Computed values

W4Ti in #166
functional: DFT-PBEsol
calculated energy band gap: 0.0 eV

TaMo2 in #139
functional: PBEsol+SOC
calculated energy band gap: 0.0 eV

Pb2CdSTe2 in #164
functional: DFT-HSE06
calculated energy band gap: 0.7 eV

KYS2 in R-3m, on the lattice of KBiS2
functional: HSE06@PBE
calculated energy band gap: 3.5 eV
measured: KYS2 (R-3m): band gap 4.01 eV (doped, band edge in photoluminescence excitation)

rutile-type zinc difluoride, under 16 GPa pressure
functional: DFT-PBEsol
calculated energy band gap: 3.6 eV
measured: ZnF2 (P42/mnm) at ambient pressure: band gap 7.0 eV

lithia in #225, under 6 GPa pressure
functional: HSE06@PBE
calculated energy band gap: 6.8 eV
measured: Li2O (Fm-3m) at ambient pressure: band gap 8.0 eV (single crystal)

TiNbB in P3m1
functional: DFT-PBEsol
calculated energy band gap: 0.0 eV

KAlGe in #129
functional: WC
calculated energy band gap: 0.0 eV